{"formula": "NbWMo₂Se₈", "sg": "#25", "case": "+1.6% equibiaxial strain in (010)", "xc": "PBE+D3(BJ)", "longest Mo–X distance (X = first-shell neighbor) [Å]": 2.546, "ε⊥ (normal to the (010) plane) [%]": -0.616}
{"formula": "TlAlPAs", "sg": "#9", "xc": "PET-OMat-S (machine-learned potential)", "volume per atom [Å3/atom]": 25.6}
{"formula": "VAlS₃", "sg": "#155", "xc": "PBE", "remark": "doubtful: it includes the strain energy of another functional's geometry", "formation enthalpy [eV atom⁻¹]": -0.97}
{"formula": "Li₇Sn₂", "sg": "#65", "case": "ε_[010] = +1%, uniaxial", "xc": "r2SCAN", "unit-cell edge length a [Å]": 9.746, "cell parameter along the b axis [Å]": 13.90, "c [Å]": 4.701, "density ρ [g cm⁻³]": 2.983, "average nearest-neighbor distance ⟨dNN⟩ [Å]": 2.737, "shortest center-to-vertex distance in the Sn coordination polyhedron [Å]": 2.820, "measured": "Li7Sn2 (Cmmm): a = 9.8, b = 13.8, c = 4.75 Å (diffraction, on the paper's own axes); unstrained Li7Sn2 (orthorhombic, Cmmm): density = 2.99 g/cm³ (directly measured density)"}
{"formula": "Ag₂GaAlO₄", "sg": "#12", "case": "5 GPa", "xc": "mBJ", "harmonic mean of the directional hole effective masses [m₀]": 1.284}
{"formula": "L10 NiPd", "case": "+3.6% [100]/[001] shear strain", "xc": "PBEsol", "calculated band-gap energy [eV]": 0.00}
{"formula": "LuYO₃", "sg": "#156", "xc": "mBJ", "harmonic mean of the directional hole effective masses [m₀]": 1.070}
{"formula": "SnGe", "sg": "#194", "xc": "GFN1-xTB (tight binding)", "remark": "doubtful: it relaxed to a cell whose proportions differ from the given one's by over 8%", "elastic Debye temperature θD [K]": 257.9}